Simulation summary

Pb6MgZnSe8 (P2/m)
functional: DFT (PBE)
density ρ: 7.429 g/cm^3
mean nearest-neighbor separation: 2.976 Å
unit-cell edge length a: 7.377 Å
lattice parameter b: 4.243 Å
c-axis lattice parameter: 14.24 Å
angle β between the conventional lattice vectors a and c: 99.88 °

In2SiGeO7 (Cm)
functional: DFT (PBE)
electron effective mass m*: 0.30 mₑ

rhombohedral antimony triiodide (R-3)
functional: GW (G0W0 from PBE)
computed bandgap energy: 2.74 eV
expt.: band gap 2.2 eV

ScBiO2Te (I4mm), -1% equibiaxial strain in (110)
functional: PET-OMAD-S (machine-learned potential)
strain energy: 2.194 meV atom⁻¹
average in-plane stress (tensile positive): -1.971 GPa

rhombohedral LaAlO3 (R-3c)
functional: vdW-DF-cx
atomic volume: 11.0 A^3/atom
expt.: volume 11.05 Å³/atom (diffraction)

Mg5S3SeTe (Imm2)
functional: SCAN
remark: doubtful
harmonic mean of the directional hole effective masses: 0.649 mₑ

antiperovskite Mn3PdN (Pm-3m), spins alternating (111) planes
functional: DFT (PBE)
remark: doubtful
density ρ: 7.985 g/cm^3

Sn5Ge3 (Cm)
functional: r2SCAN meta-GGA
density of electronic states g(E) within roughly 0.2 eV on either side of the Fermi level: 0.035 states/eV per atom

silver indium sulfide (I4/mcm)
functional: WC
E_form: -0.27 eV/atom

Y2InGaO6 (P-6m2)
functional: DFT (PBEsol)
harmonic mean of the directional hole effective masses: 1.110 mₑ

Ge5Si3 (P3m1), -0.8% uniaxial deformation along [1-100]
functional: PBE0
remark: doubtful: the step to a band edge, which was taken from another method's bands, may not hold here
computed bandgap energy: 1.53 eV

Mn2FeZnC (P4/mmm), -0.8% uniaxial deformation along [001]
functional: MACE-MPA-0 (machine-learned potential)
atomic volume: 11.5 A^3/atom

Ga3PAsBi (Imm2), same cell size and shape as In3PAsBi
functional: TPSS
remark: doubtful
density of electronic states g(E) within roughly 0.2 eV on either side of the Fermi level: 0.098 states/eV per atom

Co3Pd4Ni3 (Cm)
functional: r2SCAN meta-GGA
net spin moment: 0.96 μB/atom

GaAl7N8 (Cm), at 2.5 gigapascals
functional: DFT (PBEsol)
harmonic mean of the directional hole effective masses: 0.682 mₑ

Ni5Cu3Al4 (P3m1), at 10 gigapascals
functional: DFT (PBEsol)
density of electronic states g(E) within roughly 0.4 eV on either side of the Fermi level: 0.462 states/eV per atom

AuNi2SbO4 (P2/m)
functional: MACE-MPA-0 (machine-learned potential)
bulk modulus B: 111 GPa

rutile vanadium dioxide (P42/mnm)
functional: DFT-LDA
bulk modulus B: 278 GPa
expt.: VO2 (monoclinic M1, P21/c): bulk modulus 194 GPa (single crystal, 300 K, single-crystal XRD equation of state)

Zr6CoAlSb (P-62c)
functional: MACE-MPA-0 (machine-learned potential)
remark: doubtful: it relaxed to a cell whose proportions differ from the given one's by over 8%
Hill shear modulus: 47.85 GPa
E_Hill: 125.1 GPa
highest Γ-point phonon frequency of the simulation cell: 248.3 1/cm
energy relative to the P-6 ordering: 0.309 meV atom⁻¹

platinum, at 8 gigapascals
functional: rev-vdW-DF2
atomic volume: 15.1 A^3/atom
expt.: Pt (Fm-3m) at ambient pressure: volume 15.08 Å³/atom (diffraction)

Ru2AsS (Pmm2)
functional: SevenNet-0 (machine-learned potential)
remark: doubtful: it relaxed to a cell whose proportions differ from the given one's by over 8%; without LO-TO splitting
top zone-centre optical mode: 281 1/cm

Ge4SSe3 (Pm), +3.6% (001) biaxial strain, out-of-plane dimension fixed
functional: rSCAN
electron effective mass m*: 0.28 mₑ

MgZnSSe (P3m1), at 1.5 gigapascals
functional: DFT (PBEsol)
computed bandgap energy: 1.94 eV

Pd3Pt5 (I4/mmm)
functional: DFT (PBE)
atomic volume: 15.5 A^3/atom

CuPt-ordered GaAlAs2 (R3m), +1.5% uniaxial deformation along [0001]
functional: PET-OMat-S+D3(BJ) (machine-learned potential)
frequency of the lowest Γ-point optical mode (negative values denote imaginary frequencies): 62.12 1/cm

KLiTa2O6 (Pmm2), -0.8% uniaxial deformation along [010]
functional: DFT (PBE)
atomic volume: 12.9 A^3/atom

iron(II) sulfide (P63/mmc)
functional: WC
remark: doubtful
maximum site-projected spin moment: 0.188 Bohr magnetons
expt.: FeS (hexagonal): ordered moment 4 μB (for Fe, neutron diffraction)

GaAl2P3 (I-4m2)
functional: PBE0@PBE
computed smallest valence-to-conduction band gap at the same k-point: 3.232 eV

MnTa2W2Cr (C2/m)
functional: PET-OMat-S (machine-learned potential)
Hill shear modulus: 77.69 GPa
E_Hill: 209.7 GPa

LiCu2F5 (Cmcm)
functional: vdW-DF2
density of electronic states g(E) within roughly 0.4 eV on either side of the Fermi level: 0.683 states/eV per atom
maximum site-projected spin moment: 0.002 Bohr magnetons

CaSnO2 (Pmma)
functional: SCAN
electron effective mass m*: 0.27 mₑ

KLaSn2O6 (Fm-3m)
functional: LDA+U
Hill shear modulus: 98.96 GPa
E_Hill: 250.8 GPa
elastic stiffness c11: 345.5 GPa
elastic stiffness c12: 96.30 GPa
elastic stiffness c44: 84.79 GPa